Simulation summary

crystal & space group & functional & V/N [Å³/atom] & experiment \\
\hline
trigonal Li$_2$CrCl$_6$ & P312 & r2SCAN+rVV10 & 19.5 & - \\
orthorhombic Pd$_3$Pt$_5$P & Cmcm & DFT (r2SCAN) & 15.0 & - \\
tetragonal Ca$_2$Pd$_2$H & P4/mmm & DFT (r2SCAN) & 17.7 & - \\
hexagonal ordered InTe$_{0.5}$Se$_{0.5}$ & P6$_3$mc & hybrid DFT (HSE06) & 35.3 & - \\
orthorhombic K$_2$TeSe$_2$ & Cmc2$_1$ & DFT (r2SCAN) & 32.5 & - \\
CsAgTeBr & P4/nmm & r2SCAN+rVV10 & 35.6 & - \\
Zr2Ni2InSb & P-4m2 & r2SCAN+rVV10 & 18.8 & - \\
monoclinic Sr(PF$_6$)F & P2$_1$/m & DFT (r2SCAN) & 13.6 & - \\
ZnSn4O2(BO3)2 & P-4 & DFT (r2SCAN) & 17.2 & - \\
monoclinic ordered CsBr$_{0.5}$Cl$_{2.5}$ & P2$_1$/m & r2SCAN+rVV10 & 33.3 & - \\
LuAsO4 & I41/amd & DFT (r2SCAN) & 12.6 & volume 12.53 Å³/atom (diffraction) \\
tetragonal CuBe$_3$ & I4/mmm & DFT (r2SCAN) & 8.8 & - \\